{"compound": "rock-salt titanium monocarbide", "space_group": "Fm-3m", "method": "DFT (PBEsol)", "isotropic Poisson ratio (VRH)": 0.212, "isotropic aggregate VP [km/s]": 10.21, "shear sound speed (polycrystalline) [km/s]": 6.168, "Debye temperature from elastic wave velocities [K]": 945.7, "measured": "Poisson's ratio 0.199 (cubic, 293 K, polycrystal average from single-crystal data), longitudinal speed of sound 10.09 km/s (ceramic, 96% dense, pulse-echo ultrasonic), transverse speed of sound 6.1 km/s (ceramic, 96% dense, pulse-echo ultrasonic), Debye temperature 845 K (calorimetric, per gram-atom basis, average or preferred value, low-temperature heat capacity)"}
{"compound": "Au", "space_group": "Fm-3m", "method": "DFT (PBE)", "isotropic Poisson ratio (VRH)": 0.420, "isotropic aggregate VP [km/s]": 3.071, "shear sound speed (polycrystalline) [km/s]": 1.138, "Debye temperature from elastic wave velocities [K]": 146.8, "measured": "Poisson's ratio 0.42 (hard drawn), longitudinal speed of sound 3.24 km/s (polycrystal, 295 K), transverse speed of sound 1.2 km/s (approximate), Debye temperature 165 K (compiled low-temperature limit)"}
{"compound": "rock-salt hafnium mononitride", "method": "DFT (PBE)", "isotropic Poisson ratio (VRH)": 0.258, "isotropic aggregate VP [km/s]": 5.896, "shear sound speed (polycrystalline) [km/s]": 3.365, "Debye temperature from elastic wave velocities [K]": 493.1, "measured": "Poisson's ratio 0.25 (cubic), Debye temperature 421 K (calorimetric)"}
{"compound": "cubic cadmium selenide", "space_group": "F-43m", "method": "optB88-vdW", "isotropic Poisson ratio (VRH)": 0.370, "isotropic aggregate VP [km/s]": 3.478, "shear sound speed (polycrystalline) [km/s]": 1.578, "Debye temperature from elastic wave velocities [K]": 170.5, "measured": "CdSe (P63mc): Poisson's ratio 0.37, longitudinal speed of sound 3.57 km/s (single crystal, low temperature, resonant Brillouin scattering), transverse speed of sound 1.622 km/s (polycrystal, 295 K, ultrasonic pulse-echo), Debye temperature 181 K"}
{"compound": "diamond-cubic germanium", "space_group": "Fd-3m", "method": "DFT (PBEsol)", "isotropic Poisson ratio (VRH)": 0.213, "isotropic aggregate VP [km/s]": 5.008, "shear sound speed (polycrystalline) [km/s]": 3.026, "Debye temperature from elastic wave velocities [K]": 351.2, "measured": "Poisson's ratio 0.28, longitudinal speed of sound 5.18 km/s (293 K), transverse speed of sound 3.26 km/s, Debye temperature 370 K (diamond structure, approximate value)"}
{"compound": "Nb3Bi", "space_group": "Pm-3n", "method": "r2SCAN meta-GGA", "isotropic Poisson ratio (VRH)": 0.312, "isotropic aggregate VP [km/s]": 5.001, "shear sound speed (polycrystalline) [km/s]": 2.611, "Debye temperature from elastic wave velocities [K]": 324.9}
{"compound": "zinc-blende cadmium(II) sulfide", "space_group": "F-43m", "method": "DFT (PBE)", "isotropic Poisson ratio (VRH)": 0.354, "isotropic aggregate VP [km/s]": 4.096, "shear sound speed (polycrystalline) [km/s]": 1.946, "Debye temperature from elastic wave velocities [K]": 219.7, "measured": "CdS (P63mc): Debye temperature 215 K (from elastic constants, low-temperature limit, T = 0); CdS (hexagonal, P63mc): Poisson's ratio 0.38 (293 K, polycrystal average from single-crystal data); CdS (hexagonal, point group 6mm, P63mc): longitudinal speed of sound 4.5 km/s (single crystal, extensional mode); CdS (wurtzite, P63mc): transverse speed of sound 1.84 km/s"}
{"compound": "CsCl-type LaMg", "method": "DFT (PBE)", "isotropic Poisson ratio (VRH)": 0.244, "isotropic aggregate VP [km/s]": 3.786, "shear sound speed (polycrystalline) [km/s]": 2.204, "Debye temperature from elastic wave velocities [K]": 231.2}
{"compound": "fcc iridium", "space_group": "Fm-3m", "method": "PW91", "isotropic Poisson ratio (VRH)": 0.248, "isotropic aggregate VP [km/s]": 5.291, "shear sound speed (polycrystalline) [km/s]": 3.064, "Debye temperature from elastic wave velocities [K]": 414.5, "measured": "Poisson's ratio 0.26 (fcc, 293 K), longitudinal speed of sound 5380 m/s (fcc, 293 K), transverse speed of sound 3.145 km/s (298 K, quasi-isotropic), Debye temperature 420 K (cubic)"}
{"compound": "Co3NiAl4", "space_group": "Im-3m", "method": "DFT (PBEsol)", "isotropic Poisson ratio (VRH)": 0.299, "isotropic aggregate VP [km/s]": 6.943, "shear sound speed (polycrystalline) [km/s]": 3.717, "Debye temperature from elastic wave velocities [K]": 549.3}
{"compound": "L12 LaPb3", "method": "DFT (PBE)", "isotropic Poisson ratio (VRH)": 0.309, "isotropic aggregate VP [km/s]": 2.707, "shear sound speed (polycrystalline) [km/s]": 1.423, "Debye temperature from elastic wave velocities [K]": 151.2}
{"compound": "cubic zirconium monocarbide", "method": "r2SCAN meta-GGA", "isotropic Poisson ratio (VRH)": 0.202, "isotropic aggregate VP [km/s]": 8.370, "shear sound speed (polycrystalline) [km/s]": 5.113, "Debye temperature from elastic wave velocities [K]": 713.5, "measured": "Poisson's ratio 0.191, longitudinal speed of sound 8.24 km/s (298 K), Debye temperature 649 K (calorimetric, per gram-atom basis, average or preferred value, low-temperature heat capacity)"}
{"compound": "cubic SrNbO3", "method": "DFT-LDA", "isotropic Poisson ratio (VRH)": 0.301, "isotropic aggregate VP [km/s]": 7.513, "shear sound speed (polycrystalline) [km/s]": 4.007, "Debye temperature from elastic wave velocities [K]": 571.5}
{"compound": "zinc-blende tin carbide", "method": "DFT-LDA", "isotropic Poisson ratio (VRH)": 0.236, "isotropic aggregate VP [km/s]": 6.183, "shear sound speed (polycrystalline) [km/s]": 3.635, "Debye temperature from elastic wave velocities [K]": 479.8}
{"compound": "rock-salt hafnium monocarbide", "space_group": "Fm-3m", "method": "WC", "isotropic Poisson ratio (VRH)": 0.199, "isotropic aggregate VP [km/s]": 6.310, "shear sound speed (polycrystalline) [km/s]": 3.869, "Debye temperature from elastic wave velocities [K]": 550.5, "measured": "Poisson's ratio 0.166 (NaCl type, 298 K, sample density 11.94 g/cm3, not fully dense), Debye temperature 549 K (calorimetric, per gram-atom basis, average or preferred value, low-temperature heat capacity)"}
{"compound": "α-tin", "method": "DFT (PBE)", "isotropic Poisson ratio (VRH)": 0.261, "isotropic aggregate VP [km/s]": 3.435, "shear sound speed (polycrystalline) [km/s]": 1.955, "Debye temperature from elastic wave velocities [K]": 194.4, "measured": "Debye temperature 210 K (gray); Sn (I41/amd): Poisson's ratio 0.33 (293 K, annealed), longitudinal speed of sound 3.32 km/s (298 K), transverse speed of sound 1670 m/s (298 K, rolled)"}
{"compound": "ZnNi3TiSiO8", "space_group": "R3m", "method": "DFT (PBEsol)", "isotropic Poisson ratio (VRH)": 0.350, "isotropic aggregate VP [km/s]": 7.365, "shear sound speed (polycrystalline) [km/s]": 3.538, "Debye temperature from elastic wave velocities [K]": 553.7}
{"compound": "B2 YCu", "method": "rVV10", "isotropic Poisson ratio (VRH)": 0.296, "isotropic aggregate VP [km/s]": 4.462, "shear sound speed (polycrystalline) [km/s]": 2.402, "Debye temperature from elastic wave velocities [K]": 288.7, "measured": "Poisson's ratio 0.3 (from measured elastic constants); YCu (Pnma): Debye temperature 260 K (calorimetric, calorimetry 2-80 K)"}
{"compound": "ScAuGe", "space_group": "F-43m", "method": "DFT (PBEsol)", "isotropic Poisson ratio (VRH)": 0.319, "isotropic aggregate VP [km/s]": 4.380, "shear sound speed (polycrystalline) [km/s]": 2.258, "Debye temperature from elastic wave velocities [K]": 278.2}
{"compound": "Cu", "space_group": "Fm-3m", "method": "DFT (PBEsol)", "isotropic Poisson ratio (VRH)": 0.341, "isotropic aggregate VP [km/s]": 5.128, "shear sound speed (polycrystalline) [km/s]": 2.522, "Debye temperature from elastic wave velocities [K]": 375.1, "measured": "Poisson's ratio 0.34 (fcc, 293 K), longitudinal speed of sound 4760 m/s (fcc), transverse speed of sound 2325 m/s (298 K, annealed), Debye temperature 310 K (fcc, X-ray diffraction)"}
{"compound": "Pa3Sb4", "space_group": "I-43d", "method": "DFT (PBEsol)", "isotropic Poisson ratio (VRH)": 0.288}
{"compound": "AgRh3", "space_group": "Pm-3m", "method": "DFT (PBEsol)", "isotropic Poisson ratio (VRH)": 0.318, "isotropic aggregate VP [km/s]": 5.495, "shear sound speed (polycrystalline) [km/s]": 2.838, "Debye temperature from elastic wave velocities [K]": 390.4}
{"compound": "Ta (tantalum metal)", "space_group": "Im-3m", "method": "DFT (PBE)", "isotropic Poisson ratio (VRH)": 0.354, "isotropic aggregate VP [km/s]": 4.133, "shear sound speed (polycrystalline) [km/s]": 1.964, "Debye temperature from elastic wave velocities [K]": 249.8, "measured": "Poisson's ratio 0.342 (fiber), longitudinal speed of sound 4.16 km/s (polycrystal), transverse speed of sound 2.09 km/s, Debye temperature 246 K"}
{"compound": "Ru", "space_group": "Fm-3m", "method": "DFT (PBEsol)", "isotropic Poisson ratio (VRH)": 0.259, "isotropic aggregate VP [km/s]": 6.962, "shear sound speed (polycrystalline) [km/s]": 3.973, "Debye temperature from elastic wave velocities [K]": 553.9, "measured": "Ru (P63/mmc): Debye temperature 600 K (0 K); Ru (hcp, P63/mmc): Poisson's ratio 0.25 (298 K, annealed), longitudinal speed of sound 6530 m/s (293 K), transverse speed of sound 3740 m/s"}
{"compound": "bcc barium metal", "method": "r2SCAN meta-GGA", "isotropic Poisson ratio (VRH)": 0.213, "isotropic aggregate VP [km/s]": 2.177, "shear sound speed (polycrystalline) [km/s]": 1.314, "Debye temperature from elastic wave velocities [K]": 107.6, "measured": "Poisson's ratio 0.28 (A2, 298 K), longitudinal speed of sound 2080 m/s (295 K), transverse speed of sound 1160 m/s (295 K), Debye temperature 110 K (low temperature)"}
{"compound": "CdMgAl4O8", "space_group": "F-43m", "method": "SevenNet-0 (machine-learned potential)", "isotropic Poisson ratio (VRH)": 0.330, "isotropic aggregate VP [km/s]": 7.878, "shear sound speed (polycrystalline) [km/s]": 3.966, "Debye temperature from elastic wave velocities [K]": 608.4}
{"compound": "PdAl2O4 (palladium aluminate)", "space_group": "Fd-3m", "method": "PET-OMat-S (machine-learned potential)", "isotropic Poisson ratio (VRH)": 0.374}
{"compound": "spinel magnesium indium oxide", "method": "DFT (PBEsol)", "isotropic Poisson ratio (VRH)": 0.316, "isotropic aggregate VP [km/s]": 6.127, "shear sound speed (polycrystalline) [km/s]": 3.176, "Debye temperature from elastic wave velocities [K]": 452.2}
{"compound": "3C-germanium carbide", "method": "DFT (PBEsol)", "isotropic Poisson ratio (VRH)": 0.178, "isotropic aggregate VP [km/s]": 8.115, "shear sound speed (polycrystalline) [km/s]": 5.080, "Debye temperature from elastic wave velocities [K]": 730.1}
{"compound": "CsAlS2", "space_group": "Fd-3m", "method": "MACE-MPA-0 (machine-learned potential)", "isotropic Poisson ratio (VRH)": 0.380, "isotropic aggregate VP [km/s]": 4.333, "shear sound speed (polycrystalline) [km/s]": 1.909, "Debye temperature from elastic wave velocities [K]": 198.6}
{"compound": "EuO", "space_group": "Fm-3m", "method": "DFT (PBE)", "isotropic Poisson ratio (VRH)": 0.231, "isotropic aggregate VP [km/s]": 4.591, "shear sound speed (polycrystalline) [km/s]": 2.714, "Debye temperature from elastic wave velocities [K]": 353.7, "measured": "Debye temperature 350 K (single crystal, from elastic constants, from ultrasonic elastic constants at 78 K)"}
{"compound": "γ′-AlNi3", "space_group": "Pm-3m", "method": "DFT (PBE)", "isotropic Poisson ratio (VRH)": 0.295, "isotropic aggregate VP [km/s]": 6.296, "shear sound speed (polycrystalline) [km/s]": 3.397, "Debye temperature from elastic wave velocities [K]": 502.5, "measured": "Poisson's ratio 0.305 (polycrystal, 298 K), Debye temperature 467 K (Cu3Au type, calorimetric, from fit at 10 to 15 K)"}